DFT results

rhombohedral ordered Ge0.25Si0.75 (R3m), ε_biax = +0.75% in the (0001) plane
functional: GFN1-xTB (tight binding)
frequency of the lowest Γ-point optical mode (negative values denote imaginary frequencies): 79.66 cm^-1

tetragonal scandium tantalate (P-4m2)
functional: BLYP
computed E_gap: 2.52 eV

rhombohedral AlBiFe2O6 (R3), +0.75% uniaxial strain parallel to [0001]
functional: PBEsol
computed E_gap: 0.42 eV

orthorhombic SnHfO4 (Pmn21)
functional: HSE06@PBE
computed E_gap: 4.09 eV

tetragonal Pb2HfSnO6 (P4/mmm), under 2.5 GPa
functional: PBE
V/N: 14.0 Å³ per atom

MgZnW2O8 (P2)
functional: revPBE
computed direct band gap: 3.204 eV

MgZn3S4 (Pmm2)
functional: LAK
computed direct band gap: 3.276 eV
measured: Zn0.75Mg0.25S (alloy, P63mc): band gap 3.95 eV (film, 300 K, optical transmission)

SiSn (Pm-3m)
functional: GFN1-xTB (tight binding)
V/N: 17.2 Å³ per atom

β-NiZn (Pm-3m)
functional: PBEsol
density of states N(E) averaged over approximately E_F ± 0.2 eV: 0.574 states/eV per atom
ΔE relative to P4/mmm: 16.37 meV/atom

monoclinic BaFeRhGe9 (C2/c)
functional: PBE
total magnetic moment per atom: 0.05 Bohr magnetons per atom

rhombohedral gadolinium orthogallate (R3c)
functional: r2SCAN
maximum atom-resolved spin moment: 6.858 μ_B

tetragonal Ba2TiTaO6 (P4/mmm), +2.4% uniaxial strain parallel to [001]
functional: PET-OMat-S (machine-learned potential)
strain energy E_s: 4.694 meV/atom
longitudinal stress in uniaxial tension (+) or compression (−): 4.410 GPa

cubic AlGe2TaO6 (Fm-3m), under 7.5 GPa
functional: PBE
electron effective mass: 0.27 m0

PdNiSi (P3m1), +0.5% uniaxial strain along [1-100]
functional: LDA (VWN)
computed E_gap: 0.00 eV

monoclinic Sc4O3S3 (P2/m), under 8 GPa
functional: r²SCAN+D3(BJ)
V/N: 14.5 Å³ per atom

C15 TiCo2, +3% uniaxial strain parallel to [001]
functional: r2SCAN
DOS at the Fermi level: 1.435 states/eV per atom

monoclinic ordered Sc0.8In0.2N (C2/m), +2% uniaxial strain parallel to [100]
functional: PBEsol
V/N: 11.6 Å³ per atom

hexagonal TaVN2 (P-6m2), lattice parameters set to TaNbN2 values
functional: PBE
remark: doubtful
density of states N(E) averaged over approximately E_F ± 0.2 eV: 0.086 states/eV per atom

hexagonal GaBNP (P-6m2)
functional: rev-vdW-DF2
average band velocity magnitude at E_F: 2.879 10⁵ m/s

rhombohedral FeAg (R-3m), ε_biax = +0.8% in the (10-10) plane
functional: LDA
total magnetic moment per atom: 1.38 Bohr magnetons per atom

tetragonal NaLaRu2O6 (I-42m)
functional: RPBE
computed E_gap: 0.00 eV

trigonal ordered W0.5Mo0.5S0.25Se1.75 (P3m1), ε_biax = -1% in the (0001) plane
functional: PBE+D3(BJ)
hole effective mass (harmonic mean over directions): 1.100 m0
strain energy E_s: 3.046 meV/atom
average of the two in-plane principal stresses (tension taken as positive): -2.434 GPa

double perovskite Sr2IrCoO6 (I4/m)
functional: optB88-vdW
computed E_gap: 0.00 eV

tetragonal potassium cobalt trifluoride (P4/mmm), -2% uniaxial strain parallel to [100]
functional: PBEsol
V/N: 12.9 Å³ per atom
measured: unstrained KCoF3 (Pm-3m): volume 13.49 Å³/atom (diffraction)